Computed values

The barium self-interstitial (Ba<sub>i</sub>) in Ruddlesden-Popper SnBa<sub>2</sub>O<sub>4</sub> in I4/mmm, tetragonal (in the growth limit that most favours this defect) was studied in r2SCAN with HSE06 band edges (remark: further charges may be stable), where its formation energy E<sub>f</sub> of the defect with charge +2 for a Fermi level at the top of the valence band equals -1.04 eV, its formation energy E<sub>f</sub> of the defect with charge +1 for a Fermi level at the top of the valence band equals 3.26 eV and its formation energy E<sub>f</sub> of the defect with charge 0 for a Fermi level at the top of the valence band equals 7.61 eV.
Within DD-RSH-CAM, a sulfur vacancy (V<sub>S</sub>) in 1T-PtS<sub>2</sub> is found to have a (-/0) defect level above the top of the valence band of 0.59 eV and a (-/0) defect level below the bottom of the conduction band of 0.48 eV.
Within r²SCAN, CuIrSc<sub>2</sub> in P4/mmm, tetragonal is found to have a main component V<sub>zz</sub> of the EFG tensor at Ir of -6.22 ×10²¹ V/m² and an asymmetry parameter of the electric field gradient at Ir of 0.00.
Co<sub>4</sub>YCaP<sub>4</sub> in P4/mmm, tetragonal was studied in r2SCAN + SOC, where its m<sub>orb</sub>(Y) for M ∥ c equals 0.004 μB, its m<sub>orb</sub>(Co) for M ∥ c equals 0.029 μB, its μ<sub>orb</sub> of Y (spins ∥ a) equals 0.007 μB and its μ<sub>orb</sub> of Co (spins ∥ a) equals 0.016 μB.
Within r2SCAN+rVV10, Sn<sub>3</sub>HgSbAs in P2<sub>1</sub>/m, monoclinic is found to have a main component V<sub>zz</sub> of the EFG tensor at Hg of -15.0 ×10²¹ V/m², an asymmetry parameter of the electric field gradient at Hg of 0.60, a magnitude of e²qQ/h at the Hg site of 140 MHz and a maximum mercury nuclear quadrupole resonance (NQR) frequency of 74.1 MHz.
Within r²SCAN, Al<sub>2</sub>Ga<sub>5</sub>Mg<sub>2</sub> in P-1, triclinic is found to have a C<sub>25</sub> of 0.2 GPa, a C<sub>34</sub> of -3.1 GPa, a C<sub>35</sub> of -0.8 GPa and a C<sub>36</sub> of -0.9 GPa.
Within HSE06, Pa<sub>4</sub>MgO<sub>10</sub> in I4/m, tetragonal is found to have a computed band-gap energy of 0.3 eV.
Mn<sub>3</sub>Hf<sub>2</sub>Si in P6<sub>3</sub>/mmc, hexagonal was studied in r2SCAN + SOC, where its m<sub>orb</sub>(Hf) for M ∥ c equals -0.035 μB, its m<sub>orb</sub>(Mn) for M ∥ c equals -0.011 μB, its orbital magnetic moment of hafnium with spins along the b axis equals -0.035 μB and its orbital magnetic moment of manganese with spins along the b axis equals -0.002 μB.
Au<sub>2</sub>Y<sub>2</sub>La in P4/mbm, tetragonal was studied in r²SCAN, where its main component V<sub>zz</sub> of the EFG tensor at La equals 11.1 ×10²¹ V/m², its magnitude of e²qQ/h at the La site equals 55.4 MHz and its maximum lanthanum nuclear quadrupole resonance (NQR) frequency equals 11.9 MHz.
Within r²SCAN, Mg<sub>4</sub>P<sub>6</sub>ON<sub>12</sub> in I-43m, cubic (300 K) is found to have a 100 × τ<sub>4ph</sub>⁻¹/τ<sub>total</sub>⁻¹ for heat-carrying modes of 2 and a percentage contribution of tunneling to thermal conductivity of 1.
Within r²SCAN, AuIrHf<sub>2</sub> in P4/mmm, tetragonal is found to have a main component V<sub>zz</sub> of the EFG tensor at Hf of 2.71 ×10²¹ V/m², a magnitude of e²qQ/h at the Hf site of 221 MHz, a maximum hafnium nuclear quadrupole resonance (NQR) frequency of 47.3 MHz, a main component V<sub>zz</sub> of the EFG tensor at Ir of -7.95 ×10²¹ V/m² and an asymmetry parameter of the electric field gradient at Ir of 0.00.
IrCoLaP<sub>2</sub> in I-4m2, tetragonal was studied in r²SCAN, where its asymmetry parameter of the electric field gradient at La equals 0.09.
Co<sub>2</sub>Zr<sub>2</sub>Mg in Immm, orthorhombic was studied in r²SCAN, where its average spin moment per Co atom including induced moments equals 0.52 μB.
Ni<sub>2</sub>MnMg in P4/mmm, tetragonal was studied in r2SCAN + SOC, where its MCA constant equals -0.15 MJ/m³ and its MAE equals -0.016 meV per magnetic atom.
Within r2SCAN + SOC, Al<sub>4</sub>Ir<sub>2</sub>RhTi in R-3m, rhombohedral is found to have an orbital magnetic moment of titanium with spins along [0.50 1 −0.21] of 0.017 μB, an orbital magnetic moment of iridium with spins along [0.50 1 −0.21] of -0.006 μB, an orbital magnetic moment of titanium with spins along [0.50 1 0.15] of 0.023 μB and an orbital magnetic moment of iridium with spins along [0.50 1 0.15] of -0.002 μB.
Within r²SCAN, Ce<sub>2</sub>PH<sub>2</sub>Cl in P-3m1, trigonal is found to have a magnetic moment of 0.0 Bohr magnetons per atom.
Within r2SCAN+rVV10, Fm-3m Ag(111) on P-62m TaN(10-10) is found to have a work of separation (WoS) of 2.31 J m-2, a d<sub>min</sub> (film–substrate) of 2.86 Å and a Φ(film) − Φ(substrate) of -0.19 eV.
An iron substitutional on titanium (Fe<sub>Ti</sub>) in Ti<sub>2</sub>BaO<sub>5</sub> in Pnma, orthorhombic (4c site (0.27, 0.25, 0.9)) was studied in r2SCAN with HSE06 band edges, where its 300 K emission peak width (FWHM) for capture of a VBM hole by the -1 charge state equals 0.66 eV.
P-AuBr was studied in r2SCAN+rVV10, where its main component V<sub>zz</sub> of the EFG tensor at Au equals -23.8 ×10²¹ V/m², its asymmetry parameter of the electric field gradient at Au equals 0.44, its magnitude of e²qQ/h at the Au site equals 315 MHz and its maximum gold nuclear quadrupole resonance (NQR) frequency equals 163 MHz.
A tungsten substitutional on tantalum (W<sub>Ta</sub>) in Ta<sub>2</sub>MgO<sub>6</sub> in Pbcn, orthorhombic (in the growth limit that most favours this defect) was studied in r2SCAN with HSE06 band edges, where its formation energy E<sub>f</sub> of the defect with charge +1 for a Fermi level at the top of the valence band equals -3.39 eV, its formation energy E<sub>f</sub> of the defect with charge 0 for a Fermi level at the top of the valence band equals 0.64 eV, its formation energy E<sub>f</sub> of the defect with charge -1 for a Fermi level at the top of the valence band equals 5.67 eV, its formation energy E<sub>f</sub> of the defect with charge -2 for a Fermi level at the top of the valence band equals 10.91 eV and its formation energy E<sub>f</sub> of the defect with charge -3 for a Fermi level at the top of the valence band equals 16.30 eV.
Within r2SCAN+rVV10, SnCdAg<sub>2</sub>Te<sub>2</sub>Se<sub>2</sub> in Fmm2, orthorhombic is found to have a root-mean-square displacement of selenium atoms along a at 298 K of 0.132 Å, an rms displacement of Se along the b axis at 298 K of 0.171 Å and an rms displacement of Se along c at 298 K of 0.143 Å.
The 193Ir Mössbauer spectrum of IrY<sub>2</sub>La in Pnma, orthorhombic was studied in r²SCAN, where its isomer shift at Ir nuclei with respect to a metallic Ir absorber equals 2.65 mm/s, its Ir quadrupole splitting equals 5.34 mm/s, its main component V<sub>zz</sub> of the EFG tensor at Ir equals 33.8 ×10²¹ V/m² and its asymmetry parameter of the electric field gradient at Ir equals 0.38.
Within r2SCAN + SOC, D023 Al<sub>3</sub>Hf in I4/mmm, tetragonal (remark: The undoped crystal's own electrons and holes change the coefficient by 10 μV/K or more up to 10²¹ per cm³ at 300 K, up to 10²¹ at 600 K and up to 10²¹ at 900 K, and the second set's often at heavier doping and lower temperature too. Those values, of which some even have their sign reversed, hang on the overlap, and on giving electrons and holes the same relaxation time) is found to have an undoped Seebeck coefficient at 600 K of -1 μV K⁻¹ and an undoped Seebeck coefficient at 900 K of -3 μV K⁻¹.
Within r2SCAN + SOC, Ru<sub>5</sub>Mn in P-62m, hexagonal is found to have a MCA constant of 0.092 MJ/m³ and a MAE of 0.046 meV per magnetic atom.
Within r²SCAN, Au<sub>3</sub>IrBa<sub>6</sub> in P2<sub>1</sub>/c, monoclinic is found to have a main component V<sub>zz</sub> of the EFG tensor at Ir of -3.44 ×10²¹ V/m², an asymmetry parameter of the electric field gradient at Ir of 0.39, a magnitude of e²qQ/h at the Ir site of 67.9 MHz and a maximum iridium nuclear quadrupole resonance (NQR) frequency of 34.8 MHz.
Within r²SCAN, AuCu<sub>2</sub>GeSe<sub>4</sub> in I-42m, tetragonal is found to have a main component V<sub>zz</sub> of the EFG tensor at Au of 7.56 ×10²¹ V/m² and an asymmetry parameter of the electric field gradient at Au of 0.00.
Within HSE06, a copper substitutional on aluminum (Cu<sub>Al</sub>) in amorphous Al<sub>25</sub>Hf<sub>12.5</sub>O<sub>62.5</sub> (⟨…⟩ over sites) (remark: this method missed its lab check; a learned potential made the glass; only 3 of 6 sites gave a value) is found to have an unrelaxed charge transition level from E<sub>VBM</sub>, +1 → 0 in the +1 geometry of 3.06 eV and a vertical charge transition level below the CBM, charge +1 to 0 of 2.69 eV.
PbVO3Cl in Pnma (on the r2SCAN+rVV10 structure) was studied in G₀W₀@HSE06, where its computed band-gap energy equals 3.8 eV. Experimentally, PbVO3Cl (Pnma) has a band gap of 2.25 eV (powder, diffuse reflectance).
ZnBeGe<sub>2</sub>As<sub>4</sub> in I-4, tetragonal was studied in r²SCAN, where its rms displacement of As along c at 298 K equals 0.081 Å and its u<sub>rms</sub> of As perpendicular to c at 298 K equals 0.082 Å.
CrH<sub>2</sub> in I4/mmm, tetragonal was studied in r2SCAN + SOC, where its m<sub>orb</sub>(Cr) for M ∥ c equals -0.008 μB and its μ<sub>orb</sub> of Cr (spins ∥ a) equals -0.019 μB.
amorphous Ga<sub>26</sub>S<sub>74</sub> was studied in r2SCAN with HSE06's shift, where its computed Tauc gap equals 2.475 eV.
Cd<sub>2</sub>BiAg<sub>3</sub>O<sub>6</sub> in C2/m, monoclinic was studied in GW (G₀W₀@HSE06), where its computed band-gap energy equals 1.6 eV.